{"formula": "Au3AgZn2", "sg": "P4/mmm", "xc": "HSE06", "remark": "doubtful: it relaxed to a cell whose proportions differ from the given one's by over 8%", "E_f [eV per atom]": -0.2}
{"formula": "NS", "sg": "P21/c", "case": "at a pressure of 6 GPa", "xc": "rVV10", "remark": "without LO-TO splitting", "highest phonon wavenumber at q = 0 (without LO–TO splitting) [cm-1]": 920}
{"formula": "TiTaWRu", "sg": "P4mm", "xc": "N12-SX", "N(E) within ~0.2 eV of E_F [states/eV per atom]": 0.331, "average band velocity magnitude at E_F [10⁵ m/s]": 7.114}
{"formula": "Ti3Pd5", "sg": "P4/mmm", "case": "-1.5% biaxial strain in the (001) plane", "xc": "WC", "N(E) within ~0.2 eV of E_F [states/eV per atom]": 0.777}
{"formula": "ZnPbAs2", "sg": "I-42d", "case": "at 2 GPa", "xc": "vdW-DF3-opt2", "N(E) within ~0.2 eV of E_F [states/eV per atom]": 0.076}
{"formula": "SiSe2", "sg": "P-3m1", "xc": "rVV10", "remark": "without LO-TO splitting", "highest phonon wavenumber at q = 0 (without LO–TO splitting) [cm-1]": 436, "expt.": "SiSe2 (bulk chain structure of edge-sharing tetrahedra, Ibam): highest zone-centre phonon 515 cm⁻¹ (Raman)"}
{"formula": "Pt", "sg": "Fm-3m", "case": "+2% [001] uniaxial strain", "xc": "r2SCAN", "N(E) within ~0.2 eV of E_F [states/eV per atom]": 1.750, "average band velocity magnitude at E_F [10⁵ m/s]": 4.333, "ħω_p (directional average) [eV]": 8.883, "in-plane Drude plasma frequency [eV]": 8.880, "intraband plasma frequency ω_p (E ∥ c) [eV]": 8.888, "⟨ρλ⟩ (orientational average) [10⁻¹⁶ Ω m²]": 3.642, "expt.": "unstrained Pt (Fm-3m): plasma energy 5.1 eV; unstrained Pt (fcc, Fm-3m): plasma energy 5.15 eV (optical)"}
{"formula": "TbRu2B2", "sg": "I4/mmm", "xc": "r2SCAN", "remark": "without LO-TO splitting", "highest phonon wavenumber at q = 0 (without LO–TO splitting) [cm-1]": 585}
{"formula": "Zr3Au2Cd", "sg": "P4/mmm", "case": "on the lattice of Zr3Au2In", "xc": "HSE06", "N(E) within ~0.2 eV of E_F [states/eV per atom]": 0.868}
{"formula": "NaSrAlH6", "sg": "F-43m", "xc": "PET-MAD-S 1.6 (machine-learned potential)", "lowest zone-center optical phonon frequency (negative if imaginary) [cm-1]": -67.50}
{"formula": "ordered Mg0.25Cd0.75S", "sg": "P3m1", "case": "+3% [0001] uniaxial strain", "xc": "SCAN+rVV10", "atomic volume [Å^3/atom]": 25}
{"formula": "TaNiSb", "sg": "P63/mmc", "xc": "LDA", "atomic volume [Å^3/atom]": 16}
{"formula": "Na8SeO3", "sg": "Pm-3m", "xc": "PBEsol", "direction-averaged optical dielectric constant": 3.666, "orientationally averaged refractive index in the long-wavelength limit": 1.915, "linear birefringence (e-ray index minus o-ray index)": 0.000}
{"formula": "NaVOCl4", "sg": "C2", "xc": "r2SCAN+D3(BJ)", "atomic volume [Å^3/atom]": 21}
{"formula": "CoNi3Mn2", "sg": "P3m1", "xc": "LAK", "net magnetization [μB/atom]": 1.8}
{"formula": "Y4N2S2Se", "sg": "C2/m", "xc": "PBEsol", "atomic volume [Å^3/atom]": 21}
{"formula": "PuCl3", "sg": "P63/m", "case": "(0001) plane strained biaxially by +3%", "xc": "HSE06", "maximum atom-resolved spin moment [μB]": 4.774}
{"formula": "VInF3", "sg": "Pm-3m", "case": "-3% biaxial strain in the (111) plane, other dimensions held", "xc": "evGW@r2SCAN", "computed bandgap [eV]": 3.1}
{"formula": "Cd4HgSe2Te3", "sg": "Imm2", "xc": "r2SCAN+rVV10", "m_h* (harmonic average over directions) [m_0]": 0.158}
{"formula": "Mg2TiSn", "sg": "P4/mmm", "xc": "HSE06", "N(E) within ~0.2 eV of E_F [states/eV per atom]": 0.392, "average band velocity magnitude at E_F [10⁵ m/s]": 5.016, "polycrystalline shear modulus in the Voigt-Reuss-Hill approximation [GPa]": 52.05, "Young's modulus (Voigt–Reuss–Hill average) [GPa]": 126.5, "elastic constant C11 [GPa]": 138.2, "elastic constant C12 [GPa]": 54.44}
{"formula": "VP4", "sg": "C2/c", "case": "(100) plane strained biaxially by -2.4%", "xc": "PBEsol", "remark": "without LO-TO splitting", "highest phonon wavenumber at q = 0 (without LO–TO splitting) [cm-1]": 519}
{"formula": "Mo2WB6", "sg": "R-3m", "xc": "r2SCAN", "density [g/cc]": 9.262, "avg. NN distance r_NN [angstrom]": 1.924, "lattice parameter a [angstrom]": 5.270, "c [angstrom]": 9.853, "mean bond length at the Mo site for 12-fold coordination [angstrom]": 2.412, "mean bond length at the W site for 12-fold coordination [angstrom]": 2.397}
{"formula": "antifluorite Mg2Si", "case": "at a pressure of 1.5 GPa", "xc": "r2SCAN", "remark": "without LO-TO splitting", "highest phonon wavenumber at q = 0 (without LO–TO splitting) [cm-1]": 299, "expt.": "Mg2Si (Fm-3m) at ambient pressure: highest zone-centre phonon 267 cm⁻¹ (at 300 K)"}
{"formula": "Na2SrAsF", "sg": "P4/mmm", "xc": "PET-MAD-S 1.6 (machine-learned potential)", "atomic volume [Å^3/atom]": 21}
{"formula": "Sc2Se3", "sg": "R-3c", "xc": "PBEsol", "elastic constant C13 [GPa]": 55.06, "elastic constant C33 [GPa]": 112.7, "elastic constant C44 [GPa]": 37.74, "Poisson's ratio ν_H in the Hill approximation": 0.318, "polycrystalline P-wave velocity [km s⁻¹]": 4.901, "polycrystalline transverse sound velocity [km s⁻¹]": 2.531}
{"formula": "K2RbSc3Te6", "sg": "Cm", "xc": "AK13", "remark": "doubtful", "electron effective mass [m_0]": 1.08}
{"formula": "MnZn2CoSe4", "sg": "P-42m", "case": "-0.75% [001] uniaxial strain", "xc": "SCAN", "maximum atom-resolved spin moment [μB]": 4.268}
{"formula": "MgAl2O4 spinel", "case": "-1.2% [111] uniaxial strain", "xc": "r2SCAN+D3(BJ)", "strain energy [meV/atom]": 1.576, "applied uniaxial stress (σ > 0 for tension) [GPa]": -4.495}
{"formula": "PdAg2Sn4", "sg": "R-3m", "xc": "r2SCAN", "E_f [eV per atom]": -0.1}
{"formula": "tetragonal CHN", "sg": "I4mm", "case": "at 6 GPa", "xc": "vdW-DF-C09", "atomic volume [Å^3/atom]": 9}
{"formula": "InRuIrSn", "sg": "Imm2", "xc": "SevenNet-l3i5 (machine-learned potential)", "Γ-point frequency of the computational cell's topmost phonon branch [cm-1]": 175.4}
{"formula": "Cs2Li4BiSb", "sg": "Pmm2", "xc": "PBEsol", "atomic volume [Å^3/atom]": 32}